formula  symmetry  system  method  V/N [A^3/atom]  observed
V4MoAl  P4/mmm  -  PBEsol  13.6  -
Ti2AlN MAX phase  -  +1% uniaxial strain along [1-100]  MACE-MPA-0 (machine-learned potential)  13.3  -
Bi1 F6 N1 O2  Cmmm  at 6 GPa  HSE06+D3  12.1  -
fluorite-type gold dialuminide  -  -1.5% biaxial strain in the (111) plane  PET-OMat-S (machine-learned potential)  18.3  unstrained AuAl2 (Fm-3m): volume = 18.00 Å³/atom (diffraction)
Hf3 O1 Ta1  Pm-3m  +4.5% uniaxial strain along [110]  PET-OMat-S (machine-learned potential)  17.9  -
K1 Na1 Sb2 Zn2  P-3m1  -  SOGGA  27.2  -
Ca1 Co1 H6 Na1  F-43m  -  LDA  8.7  -
Ca8 Li1 Pd3  P422  -  PBEsol  27.7  -